Computed values

Q: What does MACE-MPA-0 (machine-learned potential) give for the (11-20) surface plane of Hf2NiCu3Ga2 (space group P3m1) (film thickness 8.2 Å)?
A: The surface formation energy is 1.56 J/m2.

Task: estimate the DFT (PBEsol) result for Cr substituting for Ag in delafossite AgInO2 (space group R-3m) (7.69% Cr) (remark: doubtful: the moment doesn't fit the electron count, so bands are partly filled on this k-mesh).
Answer: calculated widest band gap in the vicinity of the Fermi level 0.201 eV and calculated highest occupied to lowest unoccupied eigenvalue gap 0.000 eV
Experiment gives undoped AgInO2 (R-3m) a band gap of 2.0 eV.

Task: estimate the hybrid DFT (HSE06) result for the (010) surface of Cd2HgSeTe2 (space group Cmc21) (7.8 Å film).
Answer: calculated minimum vertical band gap 1.864 eV

Q: What does hybrid DFT (HSE06) give for BaMgBiF (space group P4/nmm)?
A: The calculated widest band gap in the vicinity of the Fermi level is 1.509 eV and the calculated highest occupied to lowest unoccupied eigenvalue gap is 1.509 eV.
In experiments on it, the band gap is 0.9 eV (LaOAgS-type (1111) tetragonal, powder, diffuse reflectance).